1. C2 N3 Ta2 W3 in P3m1: MACE-MPA-0 (machine-learned potential) atomic volume 10.5 A^3/atom
2. C₇H₆BrN₃O₄S₂ in P1: r2SCAN+D3(BJ)-ATM atomic volume 11.4 A^3/atom
3. Fe3 La1 O9 Sr2 in P3̄m1, -1% biaxial strain parallel to (0001): SevenNet-l3i5 (machine-learned potential) atomic volume 11.8 A^3/atom
4. Ti4 W5 in I4/mmm: PET-MAD-S 1.6 (machine-learned potential) atomic volume 16.3 A^3/atom
5. Ga2 Y1 Zn4 in Cmmm, at 5 gigapascals: LDA atomic volume 15.3 A^3/atom
6. Fe2 Pd7 Pt3 in C2/m: r2SCAN+rVV10 atomic volume 14.5 A^3/atom
7. Ge3 Pb1 S1 Se3 in Cm, -1.5% axial strain in the [010] direction: HISS atomic volume 24.7 A^3/atom
8. B1 Ca1 Cu1 Ni3 in P6/mmm: PBEsol atomic volume 12.3 A^3/atom
9. Hf2VSi2Ge in Cmmm: PET-MAD-S 1.6 (machine-learned potential) atomic volume 16.3 A^3/atom
10. epsilon-bismuth oxide, -1.2% biaxial strain parallel to (001): CHGNet 0.3.0 (machine-learned potential) (remark: doubtful: it relaxed to a cell whose proportions differ from the given one's by over 8%) atomic volume 19.7 A^3/atom; vs experiment: unstrained Bi2O3 (Pccn): volume = 17.62 Å³/atom (293 K, diffraction)
11. Cd3Zn5S4Se4 in P3m1, at 6 GPa: Stillinger-Weber (force field) atomic volume 21.4 A^3/atom
12. Cu2 Gd1 O8 Y3 in Amm2, +1% axial strain in the [010] direction: PBEsol atomic volume 12.2 A^3/atom
13. F6 Ni1 Rb1 in R3̄m: LDA atomic volume 12.6 A^3/atom
14. CuAlSnSe4 in I-4: PET-MAD-S 1.6 (machine-learned potential) atomic volume 25.2 A^3/atom
15. Mo1 Pt5 in P4/mmm: r2SCAN atomic volume 15.3 A^3/atom
16. Cs3Au2I in C2/c: HSE06 atomic volume 54.9 A^3/atom
17. Rb3AuGe4 in Pmmn: PBEsol atomic volume 32.2 A^3/atom; vs experiment: volume = 32.68 Å³/atom (diffraction)
18. YCuSe2 in C2/m: r2SCAN atomic volume 23.2 A^3/atom
19. Kr in P63/mmc, at 4 GPa: CHGNet 0.3.0+D3(BJ) (machine-learned potential) atomic volume 28.3 A^3/atom
20. coronene in P2₁/c, at 2 gigapascals: PET-MAD-S 1.6+D3(BJ) (machine-learned potential) (remark: doubtful: it relaxed to a cell whose proportions differ from the given one's by over 8%) atomic volume 8.5 A^3/atom; vs experiment: C24H12 (P21/c) at ambient pressure: volume = 9.92 Å³/atom (diffraction)
21. nickel oxide in P3m1: rigid-ion Morse (force field) atomic volume 11.9 A^3/atom; vs experiment: NiO (Fm-3m): volume = 9.08 Å³/atom (diffraction)
22. Co2 Hf1 Ni1 O6 in R3, +1.6% biaxial strain parallel to (0001): r2SCAN atomic volume 10.2 A^3/atom
23. As1 Bi3 Sb2 Y6 in C2, +1.5% axial strain in the [100] direction: PBEsol atomic volume 28.7 A^3/atom
24. Ni1 Pt1 Zn7 in Fmm2: r2SCAN+rVV10 atomic volume 13.3 A^3/atom